Hf2CS2 in I4/mmm | r2SCAN+D3(BJ) | mean atomic volume: 20.3 Å³/atom
PtNi3 in C2/m, no spin | r2SCAN (remark: doubtful: it includes the strain energy of another functional's geometry) | relative energy E_rel (FM-initialized state taken as zero): 151.8 meV per Ni atom
AlTaO4 in I41md | PBEsol | formation energy from the elements: -2.99 eV atom⁻¹
zinc-blende GaAs in F-43m, -1% biaxial strain in the (110) plane | PBEsol (remark: without LO-TO splitting) | highest optical phonon frequency at Γ: 270 cm^-1; vs experiment: unstrained GaAs (F-43m): highest zone-centre phonon = 269.1 cm⁻¹ (polycrystal, 295 K, micro-Raman)
WSSe in P-3m1 | LDA | elastic tensor component C33: 51.92 GPa | elastic tensor component C44: 14.69 GPa | Voigt-Reuss-Hill Poisson ratio ν_VRH: 0.245
CoNi3Si8 in Cmmm | PBEsol (remark: doubtful: it includes the strain energy of another functional's geometry) | formation energy from the elements: -0.50 eV atom⁻¹
HfSn3O8 in P2 | SCAN | harmonic mean of the directional hole effective masses: 2.422 m_0
α-Si3N4 in P31c, -2.4% biaxial strain in the (10-10) plane, other dimensions held | HSE06@PBE | calculated VBM–CBM gap: 5.99 eV; vs experiment: unstrained Si3N4 (P31c): optical gap = 5.6 eV (powder, diffuse reflectance edge)